compound & space group & system & theory & result & expt. \\
\hline
AlSiP & P3m1 & -4.5% biaxial strain in the (0001) plane & HSE & calculated smallest direct gap 2.755 eV & - \\
monoclinic Mg$_2$Zn$_2$TeS$_3$ & Cm & - & PBEsol+D3(BJ) & calculated smallest direct gap 1.113 eV & - \\
h-BN & P6$_3$/mmc & uniaxial ε_[1-100] = +3.6%, ε$_⊥$ = 0 & B3PW91 & calculated smallest direct gap 6.116 eV & BN (hexagonal (layered), P63/mmc): smallest direct gap 6.42 eV (film, 300 K, photocurrent excitation spectroscopy) \\
trigonal LaCu$_2$InO$_4$ & P-3m1 & (0001) in-plane biaxial strain of +3% & HSE & calculated smallest direct gap 2.030 eV; E(ε) − E(0) 14.68 meV/atom; average of the two in-plane principal stresses (tension taken as positive) 4.737 GPa & - \\
tetragonal K$_2$NaInF$_6$ & I4/m & constrained to the Rb$_2$NaInF$_6$ lattice & r²SCAN & calculated smallest direct gap 6.285 eV & - \\
monoclinic BiSBr & P2$_1$/m & - & DD-r²SCANH & calculated smallest direct gap 2.989 eV & BiSBr (Pnma): smallest direct gap 2.03 eV (film, photothermal deflection spectroscopy) \\
rhombohedral Re$_4$S$_4$Te$_3$Se & R3m & - & HSE & calculated smallest direct gap 1.045 eV & - \\
PtO2 & R-3m & - & DFT-LDA & calculated smallest direct gap 1.924 eV & - \\
orthorhombic LaSbS$_2$F$_2$ & Pmn2$_1$ & - & optB88-vdW & calculated smallest direct gap 1.833 eV & - \\
tetragonal ReNCl$_4$ & I4 & - & DFT-LDA & calculated smallest direct gap 0.819 eV & - \\
rhombohedral CsMgZnBO$_3$Br$_2$ & R3 & - & LDA+U & calculated smallest direct gap 4.224 eV & - \\
tetragonal CuBiOTe & P4/nmm & - & HSEsol+SOC & calculated smallest direct gap 0.342 eV & - \\